First-principles data

Task: estimate the r2SCAN result for Ca2RhGe2 (C2/m).
Answer: bare conduction-electron plasma energy Ep 2.87 eV, minimum Drude plasma frequency over polarization directions 1.83 eV, energy of the lowest plasmon mode 14.69 eV, fraction of incident sunlight absorbed by an opaque specimen 52 %, T_vis of a 10 nm film 31 % and hyperbolic bandwidth 0.00 eV

Task: estimate the HSE06 result for SiTe (No. 8).
Answer: computed direct band gap 1.27 eV, computed fundamental gap including spin–orbit effects 0.93 eV and computed minimum direct band gap with spin-orbit coupling 1.19 eV
In the lab, SiTe (amorphous) shows an optical gap of 1.24 eV (mobility edge to mobility edge transition, pump-probe reflectivity).

Task: estimate the r2SCAN result for YCo2RhSi2 (Imma).
Answer: minimum Co–Si interatomic distance 2.26 Å, minimum Rh–Si interatomic distance 2.43 Å and minimum Y–Rh interatomic distance 2.99 Å

Q: What does r2SCAN give for Fe5Al3 (Im-3m)?
A: The mean Fe Bader volume is 15.2 Å^3 and the mean Al Bader volume is 7.9 Å^3.

Task: estimate the r2SCAN shifted to the HSE06 gap result for Li₂CuH₃ (No. 15).
Answer: static refractive index n(0) 2.20, high-frequency dielectric constant ε∞ 4.82, refractive index at 589 nm 2.34, double refraction at long wavelengths 0.189, optical birefringence at 589 nm 0.281 and Abbe's number 10

Task: estimate the r2SCAN+rVV10 result for Fr2CoMnS4 (Fddd).
Answer: absolute value of the spin moment μS at the Co site (SOC included) 2.39 μ_B, absolute value of the spin moment μS at the Mn site (SOC included) 3.11 μ_B and absolute value of the spin moment μS at the S site (SOC included) 0.15 μ_B

Task: estimate the r2SCAN result for Ag3Mg4Mo6O24 (P-1).
Answer: stiffness coefficient c24 -8.9 GPa, stiffness coefficient c25 -1.0 GPa, stiffness coefficient c26 -9.0 GPa, stiffness coefficient c34 -6.3 GPa, stiffness coefficient c35 1.9 GPa and stiffness coefficient c36 -3.6 GPa

Task: estimate the r2SCAN+U+rVV10 result for KMoBr6 (C2/c).
Answer: Mo 4d contribution to N(EF) in states per eV per Mo atom 0.11 and Br 4p contribution to N(EF) in states per eV per Br atom 0.096

Q: What does r2SCAN+rVV10 give for Rb2Te3 (Immm)?
A: The V/N is 39 Å3/atom.
Experimentally, Rb2Te3 (Pnma) has a volume of 40.83 Å³/atom (diffraction).

Task: estimate the r2SCAN result for Mn₅Co (No. 12).
Answer: magnetic moment 0.0 Bohr magnetons per atom

Task: estimate the r2SCAN result for Ba₃Cu₁₇AgP₆ (No. 12).
Answer: Ba 5p orbital occupancy per atom 6.0, centre of gravity of the occupied Ba 5p states with respect to the Fermi energy -13.80 eV, Cu 3d orbital occupancy per atom 9.8, centre of gravity of the occupied Cu 3d states with respect to the Fermi energy -3.12 eV, Ag 4d orbital occupancy per atom 9.9 and centre of gravity of the occupied Ag 4d states with respect to the Fermi energy -4.96 eV

Q: What does r2SCAN shifted to the HSE06 gap give for BaPdNpO₆ (No. 163)?
A: The direct absorption onset at α = 1 μm⁻¹ is 2.92 eV, the computed energy difference ΔE (absorption onset minus band gap) is 0.05 eV, the direct absorption onset at α = 10 μm⁻¹ is 3.95 eV, the direct contribution to the absorption coefficient at 589 nm is 0.00 per μm and the η_max of an ideal 0.5 μm thick solar cell (direct transitions only) is 5.4 %.

Q: What does r2SCAN give for Bi2Au5F21 (P-1)?
A: The average Bader charge of Bi is 2.39 e, the average Bader charge of Au is 1.57 e and the average Bader charge of F is -0.60 e.

Task: estimate the r2SCAN result for Sr₂Pd₃GaAl₄ (No. 115).
Answer: mean Sr Bader volume 18.5 Å^3, mean Pd Bader volume 31.3 Å^3, mean Ga Bader volume 25.0 Å^3 and mean Al Bader volume 11.7 Å^3

Task: estimate the r2SCAN result for Ta₂Ru₃Si₂ (No. 160).
Answer: mn* parallel to the (001) plane 0.34 m0 and electron effective mass along the c axis 0.27 m0

Q: What does r2SCAN give for Cr₆CN₃ (No. 1)?
A: The minimum Cr–N interatomic distance is 1.94 Å and the minimum Cr–C interatomic distance is 2.04 Å.